Calculated properties

alpha-PbO2-type SnO2 | SCAN | effective mass of electrons: 0.20 m₀ [observed: SnO2 (P42/mnm): electron mass 0.3 m_e (density-of-states)]
trigonal CsSbP2O8 in P-3, -1.6% uniaxial strain parallel to [0001] | optB88-vdW | effective mass of electrons: 1.13 m₀
monoclinic HfO2 in P21/c | GGA-PBEsol | effective mass of electrons: 1.26 m₀
trigonal ZnSiN2 in P3m1 | GGA-PBEsol | effective mass of electrons: 0.23 m₀
TiSiO4 in Cmmm | WC | effective mass of electrons: 0.82 m₀
rhombohedral Ag3SCl in R3 | vdW-DF-cx | effective mass of electrons: 0.23 m₀
trigonal InNO4 in P3221, -2% uniaxial strain parallel to [11-20] | GGA-PBE | effective mass of electrons: 0.33 m₀
Pb4SSeTe2 in Pmm2, -0.8% biaxial strain in the (010) plane | mBJ+SOC (remark: doubtful) | effective mass of electrons: 0.08 m₀
PbZnSeTe in P3m1 | GGA-PBE | effective mass of electrons: 0.32 m₀
cubic Cu2Se in Pn-3m | PBEsol+D3 | effective mass of electrons: 0.24 m₀
orthorhombic Ga2AlAs3 in Imm2, (001) in-plane biaxial strain of +1% | GLLB-SC | effective mass of electrons: 0.08 m₀
HfZrSe4, sheet, +2% uniaxial strain along a shortest lattice vector | DFT-LDA (remark: doubtful: the gap is so narrow that the bands may be inverted) | effective mass of electrons: 0.28 m₀
rhombohedral Li2ZrTeO6 in R3, (0001) biaxial strain, ε_∥ = +1.6%, ε_⊥ = 0 | r2SCAN+D3(BJ)-ATM+SOC | effective mass of electrons: 0.74 m₀
NaCl-type RbBr, (001) in-plane biaxial strain of +1% | GGA-PBEsol | effective mass of electrons: 0.37 m₀
Zn3S2Se in P3m1, +2.4% biaxial strain in the (11-20) plane | GGA-PBE | effective mass of electrons: 0.13 m₀
monoclinic Lu4Ag2LiCuS8 in Cm, (001) in-plane biaxial strain of -0.75% | GGA-PBEsol (remark: doubtful) | effective mass of electrons: 0.91 m₀
monoclinic Mg2GeSiN4 in Pc, +0.75% uniaxial strain parallel to [010] | GGA-PBE | effective mass of electrons: 0.30 m₀
monoclinic BiSb3Se4Te2 in Pm, (001) in-plane biaxial strain of -1.5% | PBE+D3(BJ) (remark: doubtful) | effective mass of electrons: 0.12 m₀
rhombohedral MgZnSi2O6 in R3, uniaxially strained by -3.6% along [11-20], zero transverse strain | GGA-PBEsol | effective mass of electrons: 0.41 m₀
cubic SrSeO4 in F-43m, at the lattice parameters of BaSeO4 | GGA-PBEsol | effective mass of electrons: 0.42 m₀
alpha-Ga2O3 in R-3c, (0001) in-plane biaxial strain of -1.6% | GGA-PBEsol | effective mass of electrons: 0.24 m₀ [observed: Ga2O3 (alpha (corundum, rhombohedral), R-3c): electron mass 0.297 m_e (film, in the basal plane, infrared ellipsometry)]
monoclinic YScAlN3 in Cm, uniaxially strained by +3% along [010], zero transverse strain | r²SCAN (remark: doubtful) | effective mass of electrons: 0.34 m₀
Zn3InScO6 in R3m | GGA-PBEsol | effective mass of electrons: 0.26 m₀
monoclinic In3Al2GaP3As3 in Cm, -3% uniaxial strain parallel to [001] | GGA-PBEsol | effective mass of electrons: 0.08 m₀
BaPbTi2O6 in Pmm2 | GGA-PBEsol (remark: doubtful) | effective mass of electrons: 0.67 m₀
monoclinic InGaAl2S6 in Pm | PBE+D3(BJ) | effective mass of electrons: 0.38 m₀
In3GaSe3S, 2D sheet, biaxially strained in plane by -0.75% | DFT-LDA | effective mass of electrons: 0.19 m₀
rhombohedral Sc2Ga2AlN5 in R3m | GGA-PBEsol | effective mass of electrons: 0.48 m₀
orthorhombic ordered Zr0.5Ti0.5O2 in Pmn21, (001) in-plane biaxial strain of -1% | GGA-PBE (remark: doubtful) | effective mass of electrons: 1.57 m₀
orthorhombic HfSnO4 in Cmmm | GGA-PBE | effective mass of electrons: 0.33 m₀
hexagonal CO2 in P6222, 12 GPa | r²SCAN (remark: doubtful) | effective mass of electrons: 0.76 m₀
GeSb2Se2Te2, 2D sheet, biaxially strained in plane by +2.4% | rev-vdW-DF2 (remark: doubtful: the gap is so narrow that the bands may be inverted) | effective mass of electrons: 0.10 m₀